Computed values

compound & space group & system & method & remark & result & expt. \\
\hline
tetragonal Os$_{2}$CsO$_{6}$ & I4$_{1}$/amd, tetragonal & point defect N$_{\mathrm{O}}$, substituted fraction x = 1/24 & r2SCAN meta-GGA & - & mean density of states in a window of roughly ±0.4 eV centred on E$_{F}$ 0.511 states/eV per atom & - \\
Ga2NAs & P3m1 & (11-20) surface, 3.6 Å film & r2SCAN meta-GGA & - & valence band maximum below the vacuum level 5.53 eV & - \\
rhombohedral ordered Ge$_{0.5}$Si$_{2.5}$N$_{4}$ & R-3m, rhombohedral & - & HSE03 & - & calculated widest DOS gap near the Fermi level E$_{F}$ 3.448 eV; calculated occupied-unoccupied gap 3.448 eV & - \\
orthorhombic PtIrGe$_{2}$ & Pmn2$_{1}$, orthorhombic & (100) slab, 5.5 Å thick layer & DFT (PBE) & - & vacuum work function 4.74 eV & - \\
monoclinic sodium azide (NaN$_{3}$) & C2/m, monoclinic & (100) slab, 8.9 Å thick layer & MACE-MPA-0 (machine-learned potential) & doubtful & surface energy σ 0.28 J m-2 & - \\
orthorhombic SnZr$_{2}$GeO$_{8}$ & Immm, orthorhombic & - & DFT-LDA & - & harmonic mean of the directional hole effective masses 1.637 m_e; frequency of the highest optical mode at Γ in the computed cell 785.7 cm-1 & - \\
LiFeP & P4/nmm & S substituting for P, 1 in 8 & DFT (PBEsol) & doubtful: it includes the strain energy of another functional's geometry & ΔE$_{sub}$ -0.33 eV & - \\
orthorhombic AlGa$_{2}$As$_{3}$ & Imm2, orthorhombic & (100) slab, 10.1 Å thick layer & DFT (PBEsol) & - & electron affinity χ 4.39 eV & - \\
rhombohedral ordered Sc$_{0.5}$Ga$_{0.5}$N & R-3m, rhombohedral & - & MS2 & - & calculated widest DOS gap near the Fermi level E$_{F}$ 1.874 eV; calculated occupied-unoccupied gap 1.874 eV & - \\
rhombohedral Al$_{3}$GaZn$_{2}$O$_{8}$ & R-3m, rhombohedral & point defect V$_{\mathrm{Zn}}^{×}$, 28-atom host supercell & BLYP & - & net magnetic moment of the simulation cell (spin only) 2 μB; largest local spin magnetic moment μ$_{spin}$ 0.459 μB & - \\
2H-WTe2 & P63/mmc & sheet, 2 layers & HSE06@PBE & - & valence band maximum below the vacuum level 4.66 eV & - \\
rhombohedral Bi$_{2}$Nb$_{3}$Ti$_{3}$ & R32, rhombohedral & (10-10) slab, 8.7 Å thick layer & DFT (PBEsol) & - & mean density of states in a window of roughly ±0.2 eV centred on E$_{F}$ 1.087 states/eV per atom & - \\
rhombohedral CoFeCr$_{2}$O$_{6}$ & R3, rhombohedral & - & HSE06 hybrid DFT & - & largest local spin magnetic moment μ$_{spin}$ 4.022 μB & - \\
monoclinic BiSbS$_{3}$ & Cm, monoclinic & point defect V$_{\mathrm{Sb}}^{×}$ (5-fold site), 30-atom host supercell & DFT-LDA & - & calculated widest DOS gap near the Fermi level E$_{F}$ 0.706 eV; calculated occupied-unoccupied gap 0.000 eV & - \\
cubic Al$_{3}$Cu & Pm-3m, cubic & (111) slab, 6.7 Å thick layer & DFT (PBEsol) & doubtful & vacuum work function 4.14 eV & - \\
monoclinic ordered HfS$_{0.5}$Se$_{1.5}$ & C2/m, monoclinic & freestanding sheet, 2 ML & HSE06@PBE & - & calculated smallest direct gap 1.385 eV & bulk HfS0.5Se1.5 (alloy, P-3m1): band gap 1.35 eV (300 K, optical absorption edge) \\
monoclinic Li$_{4}$GeSiS$_{6}$ & Cm, monoclinic & (010) slab, 11.8 Å thick layer & DFT (PBE) & - & mean distance to the closest neighbouring atom 2.245 Å; geometric slab thickness excluding atomic radii 9.820 Å; shortest interatomic distance d$_{min}$ 2.083 Å & - \\
orthorhombic Fe$_{4}$O$_{3}$F$_{5}$ & Amm2, orthorhombic & point defect V$_{\mathrm{O}}^{×}$ (site 3 of 3), supercell size: 24 atoms, reference: pure elements & LAK & doubtful: it includes the strain energy of another functional's geometry & energy of formation 4.28 eV & - \\
orthorhombic ordered Ga$_{0.2}$Al$_{0.8}$Sb & Imm2, orthorhombic & point defect Sb$_{\mathrm{i}}^{×}$, supercell size: 30 atoms, reference: pure elements & DFT (PBEsol) & - & energy of formation 2.75 eV & - \\
alpha-MoSi2 & I4/mmm & (001) surface, 7.8 Å film & DFT (PBEsol) & - & mean distance to the closest neighbouring atom 2.521 Å; geometric slab thickness excluding atomic radii 6.264 Å; shortest interatomic distance d$_{min}$ 2.504 Å & - \\
trigonal Cd$_{2}$PI & P3m1, trigonal & (11-20) slab, 4.3 Å thick layer & PBE0@PBE & - & electron affinity χ 2.78 eV & - \\
orthorhombic Al$_{3}$CuPtTi & Amm2, orthorhombic & - & PET-OMat-S (machine-learned potential) & - & E$_{f}$ -0.55 eV atom⁻¹ & - \\
cubic AlNb$_{4}$Te$_{8}$ & F-43m, cubic & (001) slab, 5.6 Å thick layer & revPBE & - & calculated band gap 0.00 eV & - \\
cubic Co$_{4}$LaTb & F-43m, cubic & point defect Sr$_{\mathrm{Tb}}$, substituted fraction x = 1/4 & DFT (PBEsol) & - & mean density of states in a window of roughly ±0.4 eV centred on E$_{F}$ 1.972 states/eV per atom; spin polarization ratio near the Fermi energy -60.52 %; net magnetic moment of the simulation cell (spin only) 27.26 μB; largest local spin magnetic moment μ$_{spin}$ 5.853 μB & - \\